Calculated properties

Formula & Symmetry & System & measured & Functional & Remark & Result \\
\hline
YSc2GaN4 & Pm & on the lattice of YIn2GaN4 & - & HSE & - & calculated smallest direct gap 3.632 eV \\
Cu5 Pt3 & No. 166 & - & - & LAK & - & volume 13.8 Å³ per atom \\
half-Heusler TiPtGe & No. 216 & uniaxial ε_[110] = +1.5%, ε⊥ = 0 & - & mBEEF & - & energy relative to the unstrained cell 2.834 meV/atom; uniaxial stress, positive in tension 3.913 GPa \\
Ag3 Pt5 & No. 38 & - & - & MACE-MPA-0 (machine-learned potential) & - & formation energy 0.07 eV per atom \\
ordered HgSe0.5Te0.5 & No. 160 & - & - & Stillinger-Weber (force field) & without LO-TO splitting & highest zone-center phonon frequency 208 cm⁻¹ \\
O4 Si1 Sr2 & No. 139 & - & - & r2SCAN+D3(BJ) & - & static dielectric constant 16.0 \\
AcAgOSe & P4/nmm & - & - & MACE-MPA-0+D3(BJ) (machine-learned potential) & - & formation energy -2.11 eV per atom \\
B1 Ba1 F1 O3 Zn1 & No. 174 & - & - & r2SCAN0 & - & calculated smallest direct gap 7.101 eV \\
Fe3 In4 Ru1 Sc4 & No. 44 & - & - & r²SCAN & doubtful: the cell isn't fully relaxed & formation energy -0.22 eV per atom \\
Au1 Pd2 & No. 15 & - & - & GGA-PBEsol & - & density of states within about 0.2 eV of the Fermi level 1.702 states/eV per atom; Drude plasma energy (mean over directions) 4.740 eV; resistivity times mean free path, ρλ (mean over directions) 7.213 10⁻¹⁶ Ω m²; energy relative to the I4/mmm structure 26.83 meV/atom \\
B2 Ir2 Sr1 & No. 70 & - & - & r2SCAN+SOC & - & formation energy -0.71 eV per atom \\
zincblende InBi & - & - & InBi (P4/nmm): volume = 29.88 Å³/atom (diffraction) & HISS & - & volume 37.5 Å³ per atom \\
C1 Hf3 N3 Zr1 & No. 221 & - & - & r²SCAN & - & formation energy -1.76 eV per atom \\
In3AsO4 & P63 & - & - & LDA & - & calculated smallest direct gap 1.203 eV \\
Au1 Ta1 & No. 59 & - & - & LDA & - & volume 16.9 Å³ per atom \\
ordered Al0.5Ga0.5Sb & No. 160 & SL with (m, n) = (1, 1) & - & HSE & - & calculated band gap 0.98 eV \\